DFT results

Calculations on InAgRbCsF6 (space group F-43m, No. 216) with PET-MAD-S 1.6 (machine-learned potential) yield a volume of 18.2 Å³ per atom.

Calculations on VTiO4 (space group P21/m, No. 11) (-3% uniaxial strain along [010]) with MACE-MPA-0+D3(BJ) (machine-learned potential) yield a volume of 16.3 Å³ per atom.

With PET-OMat-S (machine-learned potential), we obtain for Ge9Si (space group I-4m2, No. 119) (+1.2% biaxial strain in the (001) plane) a volume of 23.9 Å³ per atom.

Calculations on HfSiO4 (hafnium silicate) (space group P2, No. 3) with DFT-PBE yield a volume of 15.7 Å³ per atom. As measured, HfSiO4 (I41/amd) has a volume of 10.73 Å³/atom (diffraction).

Calculations on Ba3CdTa2O9 (space group P-3m1) (-0.75% biaxial strain in the (0001) plane) with SevenNet-0 (machine-learned potential) yield a volume of 14.9 Å³ per atom.

With DFT-PBE, we obtain for Zr4S7Se (space group R3m) a volume of 24.3 Å³ per atom.

With DFT-r2SCAN, we obtain for AlScYN3 (space group Cm, No. 8) (+1% uniaxial strain along [010]) a volume of 11.5 Å³ per atom.

Calculations on PdLi (space group P-6m2, No. 187) with DFT-PBE yield a volume of 14.2 Å³ per atom. In the lab, PdLi (P-6m2) shows a volume of 13.76 Å³/atom (diffraction).

Calculations on β-yttrium pyrosilicate (space group C2/m, No. 12) (-1.6% biaxial strain in the (100) plane) with DFT-PBE yield a volume of 13.1 Å³ per atom. As measured, unstrained Y2Si2O7 (C2/m) has a volume of 12.92 Å³/atom (280 K, diffraction).

Calculations on Al3NiPt (space group P3m1, No. 156) (+3% biaxial strain in the (0001) plane) with DFT-PBE yield a volume of 15.9 Å³ per atom.

Calculations on AlGaNP (space group P3m1, No. 156) with DFT-PBE yield a volume of 15.9 Å³ per atom.

With DFT-PBEsol, we obtain for Al3Cu2Ag (space group Fmm2, No. 42) a volume of 14.7 Å³ per atom.

With DFT (LDA), we obtain for Mo3WN2 (space group Pmm2, No. 25) a volume of 11.7 Å³ per atom.

Calculations on ZrSrO2Br2 (space group P4mm, No. 99) with PBE+rVV10L yield a volume of 20.9 Å³ per atom.

With DFT-PBEsol, we obtain for WC (tungsten carbide) (space group P63mc, No. 186) (+1% biaxial strain in the (0001) plane) a volume of 12.5 Å³ per atom. When unstrained WC (P-6m2) is measured, the volume is 10.38 Å³/atom (diffraction).

With PW91, we obtain for In2NAs (space group Pmn21, No. 31) (+2.4% biaxial strain in the (001) plane) a volume of 22.4 Å³ per atom.

With DFT (LDA), we obtain for GaIn3S4 (space group I-42m, No. 121) a volume of 22.5 Å³ per atom.

Calculations on FeNiBi2 (space group Cmmm) (-1.2% uniaxial strain along [100]) with DFT-PBEsol yield a volume of 19.5 Å³ per atom.

Calculations on Al2GaP3 (space group Cc, No. 9) (+2.4% biaxial strain in the (010) plane) with DFT-PBE yield a volume of 21.6 Å³ per atom.

With DFT-PBEsol, we obtain for SrTiNi2P2 (space group R3m) a volume of 16.7 Å³ per atom.

Calculations on HfNi2Si2 (space group I4/mmm) (at 9 GPa) with DFT-PBE yield a volume of 13.0 Å³ per atom.

With MACE-MPA-0+D3(BJ) (machine-learned potential), we obtain for TiZrBa2O6 (space group P4/mmm, No. 123) (-1% biaxial strain in the (001) plane) a volume of 13.8 Å³ per atom.

With SevenNet-0+D3(BJ) (machine-learned potential), we obtain for Hg4CdTe5 (space group I-4m2, No. 119) a volume of 35.2 Å³ per atom.

With DFT-PBEsol, we obtain for GaNi3Li2 (space group R-3m, No. 166) a volume of 12.6 Å³ per atom.